Formula  Space group  System  Theory  Remark  Result  expt.
AlHO2  Pmn2_1, orthorhombic  +3% biaxial strain in the (001) plane, other dimensions held  GGA-PBE  -  harmonic average of the effective mass of holes over crystal directions 1.872 m_e; E(ε) − E(0) 15.24 meV atom⁻¹; mean in-plane normal stress in the tension-positive convention 10.38 GPa  -
hcp Sc  -  at 2 GPa  GGA-PBEsol  -  volume 22.9 Å^3/atom  Sc (P63/mmc) at ambient pressure: volume 25.00 Å³/atom (diffraction)
gamma-BLiO2  -  -0.75% biaxial strain in the (001) plane  PW91  -  volume 7.3 Å^3/atom  unstrained BLiO2 (P21/c): volume 9.26 Å³/atom (diffraction)
rhombohedral GeTe  -  +2.4% biaxial strain in the (0001) plane  B3PW91  -  calculated band gap 1.21 eV  unstrained GeTe (R3m): optical gap 0.8 eV (crystalline, approximate absorption edge, probably Burstein-shifted above the true gap)
w-BN  P63mc  at 4 GPa  PET-OMAD-S (machine-learned potential)  -  elastic tensor component C44 317.2 GPa; Poisson's ratio (Voigt–Reuss–Hill average) 0.140; longitudinal sound velocity vl (polycrystalline) 15.69 km/s; polycrystalline transverse sound velocity 10.15 km/s; θD from elastic constants 1845 K  BN (cubic, F-43m) at ambient pressure: Poisson's ratio 0.12; BN (wurtzite, P63mc) at ambient pressure: longitudinal speed of sound 16000 m/s, or 16 km/s (orientational average, inelastic X-ray scattering), transverse speed of sound 11450 m/s, or 11.45 km/s (orientational average, inelastic X-ray scattering), Debye temperature 1400 K (300 K)
Al2CuIr  P4/mmm, tetragonal  -  PET-OMAD-S (machine-learned potential)  -  lowest optical-branch frequency at the BZ center (negative for an imaginary mode) 122.3 cm⁻¹  -
ZnTe  R3m  -  GGA-PBEsol  -  density 5.734 g cm⁻³; mean nearest-neighbour distance 2.627 Å; lattice parameter along the a axis 4.293 Å; lattice constant c 10.51 Å; minimum pair distance r_min around Zn sites 2.627 Å  ZnTe (zincblende, F-43m): density 5.636 g/cm³
AlGaInN3  P3m1, trigonal  -  GGA-PBEsol  doubtful  mean electronic dielectric constant ε∞ 6.709; zero-frequency electronic refractive index (directional average) 2.590  -
KLaS2  R-3m, rhombohedral  -  PET-OMAD-S (machine-learned potential)  -  incompressibility 37 GPa  -
ordered Mg0.5Cd0.5S  P-4m2, tetragonal  -  GGA-PBEsol  -  density 3.543 g cm⁻³; mean nearest-neighbour distance 2.465 Å; lattice parameter along the a axis 4.068 Å; lattice constant c 5.688 Å; avg. NN distance at the S site (4 neighbors) 2.482 Å  -
rock-salt CsF  Fm-3m  -  GGA-PBE  -  Voigt–Reuss–Hill shear modulus 9.54 GPa; VRH Young's modulus 24.86 GPa; elastic tensor component C11 37.68 GPa; elastic tensor component C12 12.70 GPa; elastic tensor component C44 7.96 GPa; frequency of the highest optical mode at Γ in the computed cell 120.0 cm⁻¹  shear modulus 9.61 GPa (NaCl structure, polycrystal, 298 K, Voigt-Reuss-Hill average of single-crystal constants, from single-crystal elastic constants), Young's modulus 25.41 GPa (NaCl structure, polycrystal, 298 K, Voigt-Reuss-Hill average of single-crystal constants, from single-crystal elastic constants), C11 50.8 GPa (300 K), C12 13.8 GPa (NaCl structure, single crystal, 298 K, adiabatic, ultrasonic), C44 7.03 GPa (NaCl structure)
rutile-type O2Ru  -  +0.75% uniaxial strain along [110]  GFN1-xTB (tight binding)  -  E(ε) − E(0) 0.579 meV atom⁻¹; tension-positive uniaxial stress 1.566 GPa  -
Nb3Sb  Pm-3n, cubic  -  SCAN  doubtful: it includes the strain energy of another functional's geometry  formation energy -0.38 eV per atom  -
GaAlN2  P3m1  +2% biaxial strain in the (11-20) plane  GGA-PBEsol  -  strain along the (11-20) plane normal -1.150 %  -
omega-phase Ti  -  -  GGA-PBEsol  -  room-temperature resistivity 50.6 micro-ohm cm  Ti (P63/mmc): resistivity 42 μΩ cm (293 K, handbook value)
AlBN2  Cm  +1% biaxial strain in the (001) plane  HSE06@PBE  -  calculated Eg^dir 4.776 eV  -